Compound; Symmetry; measured; Functional; K0 [GPa]
Li4Ta3NbO12; R3, no. 146; -; r²SCAN+rVV10; 135
AgZnGaSe3; C2221, no. 20; -; r²SCAN+rVV10; 64
Ni5ZrO4(BO3)2; Pmc21; -; DFT-r2SCAN; 172
2H-tungsten ditelluride; -; -; r²SCAN+D4; 38
Ta3Se4; P63/m, no. 176; -; r²SCAN+rVV10; 89
beta-lithium antimonide; -; -; DFT-r2SCAN; 34
CuCdF4; I4/mcm; -; r²SCAN+U; 104
niobium arsenide (NbAs); P-6m2, no. 187; NbAs (tetragonal, I41md): bulk modulus 179.6 GPa (powder, 300 K, high-pressure XRD); DFT-r2SCAN; 169
Zr3Cd3O; Fd-3m, no. 227; -; DFT-r2SCAN; 119
Ag2NiCrF7 weberite; -; -; r²SCAN+U; 88
MgIrF6; R-3; -; DFT-r2SCAN; 32
Tb16AlP15; Im-3m, no. 229; -; DFT-PBEsol; 90
SrIrBe; P4/nmm, no. 129; -; r²SCAN+rVV10; 34
MgPd8H6; P-1, no. 2; -; DFT-r2SCAN; 138
Pb6Se5; C2/m, no. 12; -; r²SCAN+rVV10; 41
Ba4GaO; P21/m, no. 11; -; DFT-r2SCAN; 14
CaGdMg2; P4/mmm, no. 123; -; r²SCAN+rVV10; 33
ThGeN; P21/m, no. 11; -; DFT-r2SCAN; 74
LuYO3; P63cm, no. 185; -; DFT-r2SCAN; 148
BaRhSb2; Cmcm, no. 63; -; DFT-PBEsol; 70
Mg3Nb6O11; P-3m1, no. 164; -; DFT-r2SCAN; 197
FeCo3Al2; P-3m1; -; DFT-r2SCAN; 194
La3RhIr; C2/m; -; DFT-r2SCAN; 56
SrLa2Al2O7; Cmcm; SrLa2Al2O7 (I4/mmm): bulk modulus 137 GPa; DFT-r2SCAN; 177